First-principles data

Cu | PBE | volume per atom 12 Å3/atom; vs measured: volume 11.49 Å³/atom (180 K, diffraction)
BiSb5Se6Te3, sheet | PBE+D3 | ionization potential 5.5 eV
tetragonal WSi2, Ni substitutional on Si, under -3.6% of biaxial strain in the (001) plane, 5.56% Ni | LDA | electronic density of states near the Fermi level (within about 0.4 eV) 0.290 states/eV per atom
ScInN2 (C2/m) | PBE | smallest interatomic separation 2.252 Å
TiO2 (10-11) surface (P3_121), 7.8 Å film | PBE | ionization potential 7.9 eV; vs measured: TiO2 (phase not stated): ionisation energy 7.3 eV
Sn3SSe5 (Cm), sheet, 1 layer | r2SCAN+D3(BJ) | directionally averaged hole effective mass (harmonic mean) 0.404 m_e
Al3As2Sb (11-20) surface (P3m1), 8.3 Å film | PBEsol | conduction band minimum below the vacuum level 4.3 eV
HfZrV2S8 (P1) | MACE-MPA-0 (machine-learned potential) | volume per atom 18 Å3/atom
4H-ZnS | PBE | unit cell dimension a 3.847 Å | c-axis lattice parameter 12.59 Å; vs measured: a = 3.81, c = 12.45 Å (4H)
half-Heusler VCoSn (F-43m) | PBE | double refraction (n_e − n_o) 0.000
CrSiTe3 (R-3), sheet, 1 layer | rVV10 | ionization potential 5.1 eV
YGaO3 (R32) | MACE-MPA-0 (machine-learned potential) | G_H 58.67 GPa | Young's modulus (Voigt–Reuss–Hill average) 156.6 GPa | single-crystal elastic constant C11 257.8 GPa | single-crystal elastic constant C12 128.4 GPa | single-crystal elastic constant C13 112.2 GPa | single-crystal elastic constant C33 211.8 GPa
W2SSe2Te (Cm) | rev-vdW-DF2 | formation energy -0.5 eV/atom
HfSe2 (P6_3/mmc), sheet, 2 layers | LDA | calculated band-gap energy 0.4 eV; vs measured: bulk HfSe2 (CdI2 type, P-3m1): band gap 1.13 eV (indirect, optical absorption)
HfSSe (C2/m), sheet, 3 layers | r2SCAN+D3(BJ) | electron effective mass 0.37 m_e
GaNbS2Se2 (Pm), neutral Ga vacancy, 24-atom cell | optB88-vdW | total magnetization of the cell 0.998 μ_B | largest local spin magnetic moment μ_spin 0.277 μ_B
WMoS3Te (P3m1), P substitutional on S (site 1 of 3), 1 in 12 | rev-vdW-DF2 | substitution energy 1.5 eV
α-Ga2O3 (R-3c) | PBE+D3 | calculated largest energy gap near the Fermi level 2.785 eV | calculated energy separation between the highest filled and lowest empty states 2.785 eV; vs measured: band gap 5.1 eV (α, corundum)
Ta2C, (10-10) film, about 8 Å thick, with W for the outermost Ta | PBEsol | workfunction 4.1 eV
Hf2S3Se (P3m1), Cl substitutional on S (site 3 of 3), 1 in 12 | r2SCAN (remark: doubtful: the moment doesn't fit the electron count, so bands are partly filled on this k-mesh) | total magnetization of the cell 0.548 μ_B | largest local spin magnetic moment μ_spin 0.067 μ_B
CdZnO2 (P3m1), (11-20) surface, 10.1 Å film | HSE03 | calculated minimum direct band gap 1.834 eV
TaNb3C3 (R3m) | AM05 | electronic density of states near the Fermi level (within about 0.4 eV) 0.383 states/eV per atom
AlP, sheet | RPBE | conduction band minimum below the vacuum level 3.0 eV
AgCuAl2 (P2/m), neutral Ag vacancy, 32-atom cell | PBEsol | electronic density of states near the Fermi level (within about 0.4 eV) 0.357 states/eV per atom